intermetallic MnCo₄Ni₃ (No. 115) was studied in PBEsol, where its N(E) within ~0.4 eV of E_F equals 1.121 states/eV per atom, its spin polarisation near the Fermi level equals -29.77 % and its maximum atom-resolved spin moment equals 3.024 μ_B.
Within SevenNet-0+D3(BJ) (machine-learned potential), Cl replacing O (ClO) in delafossite InCuO₂ (No. 166) (1 in 14) is found to have a substitutional energy of 1.61 eV.
Ca₃BN₃ (No. 123) was studied in PBE, where its lattice constant a equals 3.571 Å and its unit-cell edge length c equals 8.169 Å. Measurements on it find a = 3.549, c = 8.214 Å (diffraction).
Within LDA, a sheet of FeBi2Se4 (R-3m) (1 layer) is found to have a workfunction of 5.13 eV.
indium gallium antimonide (InGa₃Sb₄) (No. 38) was studied in r2SCAN, where its lattice constant a equals 4.413 Å, its b-axis length equals 8.835 Å and its unit-cell edge length c equals 12.49 Å.
Within PBEsol, a neutral Ni vacancy (site 3 of 4) in Ti3CoNi4Si4 (Pm) (24-atom cell) is found to have a N(E) within ~0.4 eV of E_F of 0.742 states/eV per atom.
Within PBE, the (110) surface of intermetallic NiCuZn₂ (No. 123) (5.8 Å film) is found to have a mean nearest-neighbour distance of 2.492 Å, a height difference between the highest and lowest nuclei in the film of 4.006 Å and a shortest interatomic distance of 2.421 Å.
Within PBE, magnesium cadmium zinc oxide (Mg₂CdZn₃O₆) (No. 5) is found to have a formation energy of -1.73 eV/atom.
A neutral Bi monovacancy (VBi) in bismuth antimonide (BiSb) (No. 160) (32-atom cell, Bi-rich) was studied in PET-MAD-S 1.6+D3(BJ) (machine-learned potential), where its E_f equals 1.93 eV.
niobium chromium aluminum carbide (NbCrAlC) (No. 186) was studied in PBE, where its N(E) within ~0.4 eV of E_F equals 0.579 states/eV per atom.
Within r2SCAN, Cl replacing Se (ClSe) (site 1 of 6) in Pt₂SSe₃ (No. 156) (1 in 18) is found to have a N(E) within ~0.4 eV of E_F of 0.237 states/eV per atom.
Within PBEsol, calcium tin hafnium oxide (Ca₂SnHfO₆) (No. 99) (remark: doubtful) is found to have an orientationally averaged effective hole mass (harmonic average) of 1.631 m_e.
Within r2SCAN, Mg replacing Si (MgSi) (site 1 of 5) in CSi₉ (No. 119) (1 in 45) is found to have a substitutional energy of -0.08 eV.
A two-dimensional structure of Janus PtSSe (3 layers) was studied in r2SCAN (remark: doubtful), where its conduction band minimum below the vacuum level equals 5.77 eV.
The (101̄0) surface of wurtzite GeC (16.9 Å film, hydrogen-capped) was studied in r2SCAN, where its IP equals 4.42 eV.
Within PBEsol, a two-dimensional structure of cobalt chloride (CoCl₂) is found to have a calculated maximum bandgap in the neighbourhood of the Fermi energy of 0.988 eV and a calculated energy gap between occupied and unoccupied states of 0.000 eV.
Within r2SCAN, ThGeTe (No. 139) is found to have a cell volume per atom of 27.4 Å^3/atom.
Within HSE06@PBE, the (010) surface of MgSiP₂ (No. 33) (4.0 Å film) is found to have a calculated band gap E_g of 2.41 eV. When bulk MgSiP2 (chalcopyrite, I-42d) is measured, the band gap is 2.34 eV (UV-vis-NIR transmittance).
The (100) surface of MgZnF4 (Cmmm) (16.8 Å film) was studied in PBE0@PBE, where its calculated smallest valence-to-conduction band gap at the same k-point equals 7.489 eV.
Within MS2, a sheet of NiClI (R3m) (3 layers) is found to have a maximum atom-resolved spin moment of 1.516 μ_B.
Within PBE, a (112̄0) surface slab of tantalum nitride (TaN) (about 10 Å thick) is found to have a N(E) within ~0.2 eV of E_F of 0.442 states/eV per atom.
Within MACE-MPA-0+D3(BJ) (machine-learned potential), a sheet of WSeS (C2/m) (1 layer) is found to have a formation energy of -0.66 eV/atom.
The (010) surface of Bi₄S₃Te₃ (No. 8) (4.2 Å film) was studied in PBEsol, where its calculated band gap E_g equals 1.37 eV. When bulk Bi2Te1.5S1.5 (alloy, R-3m) is measured, the band gap is 0.2 eV (ARPES at 10-80 K).
A neutral Sb-on-Sn antisite in a sheet of SnSb2Te4 (28-atom cell, from the pure elements) was studied in vdW-DF (remark: doubtful: it includes the strain energy of another functional's geometry), where its E_f equals 1.15 eV.
Within PBE, the (110) surface of BN (F-43m) (6.4 Å film) is found to have an IP of 6.52 eV.
Within PBEsol, neutral interstitial N (Nᵢ) in alpha-Si₃N₄ (No. 159) (28-atom cell) is found to have a total magnetization of the cell of 1 μ_B and a maximum atom-resolved spin moment of 0.337 μ_B.
The (010) surface of Ga₅P₄As (No. 8) (7.9 Å film) was studied in WC, where its conduction band minimum below the vacuum level equals 4.13 eV.
Within PBEsol, the (010) surface of magnesium zinc oxide (MgZn₃O₄) (No. 8) (8.1 Å film) is found to have a surface energy of 1.15 J/m2.
Within r2SCAN, CaHgBi (F-43m) is found to have a N(E) within ~0.4 eV of E_F of 0.531 states/eV per atom.
GaCuSSe (No. 156) was studied in PBE, where its cell volume per atom equals 21.4 Å^3/atom.
Within SevenNet-0 (machine-learned potential), the (110) surface of zinc-blende CdSe (8.6 Å film) is found to have a surface energy of 0.26 J/m2.
Within LAK, the (010) surface of magnesium tin oxide (MgSn₂O₃) (No. 11) (4.0 Å film) is found to have an IP of 5.08 eV.